First-principles data

Task: estimate the PBEsol result for lonsdaleite germanium(10-10) surface (10.4 Å film, hydrogen-capped).
Answer: calculated E_gap 0.65 eV

Task: estimate the HSE06 result for beta-lead(II) fluoride(111) surface (10.4 Å film).
Answer: calculated E_gap 5.61 eV
Measurements on bulk PbF2 (Fm-3m) find a band gap of 5.84 eV (298 K, reflectance).

Q: What does r2SCAN give for ordered Sn0.5Ge0.5O2(010) surface in Cmmm (13.1 Å film)?
A: The calculated E_gap is 1.43 eV.

Task: estimate the HSE06@PBE result for double perovskite BYNO.
Answer: calculated E_gap 4.82 eV
Measurements on it find a band gap of 3.8 eV (powder, diffuse reflectance).

Q: What does HSE06 give for an atomically thin sheet of boron arsenide in P63/mmc (4 layers)?
A: The calculated E_gap is 0.30 eV.
Measurements on bulk BAs (cubic (zinc blende), F-43m) find a band gap of 1.82 eV (single crystal, 300 K, UV-visible absorption).

Q: What does PBE0@PBE give for calcium carbide-II(010) surface (6.1 Å film)?
A: The calculated E_gap is 4.09 eV.

Task: estimate the WC result for CsCl-type cesium bromide(110) surface in Pm-3m (15.0 Å film).
Answer: calculated E_gap 4.06 eV
Measurements on bulk CsBr (Pm-3m) find a band gap of 7.3 eV.

Q: What does PBE give for CuCdHfSnO6 in R3?
A: The calculated E_gap is 0.00 eV.

Q: What does LDA give for the (010) surface of orthorhombic PtSi in Pnma (3.6 Å film)?
A: The calculated E_gap is 0.00 eV.
When bulk PtSi (B31, Pnma) is measured, the band gap is 0 eV (a metal, no gap).

Task: estimate the rev-vdW-DF2 result for an atomically thin sheet of PtSnS2Se2 in C2/m (1 layer).
Answer: calculated E_gap 0.76 eV

Task: estimate the HSE06@PBE result for ordered In0.25Ga0.75N(010) surface in Cm (4.9 Å film).
Answer: calculated E_gap 1.98 eV
Experimentally, In0.25Ga0.75N (alloy, P63mc) has a band gap of 2.55 eV (film, 105 nm, 295 K, optical transmission).

Q: What does revPBE give for the (111) facet of damiaoite (In2Pt) (11.2 Å film)?
A: The calculated E_gap is 0.00 eV.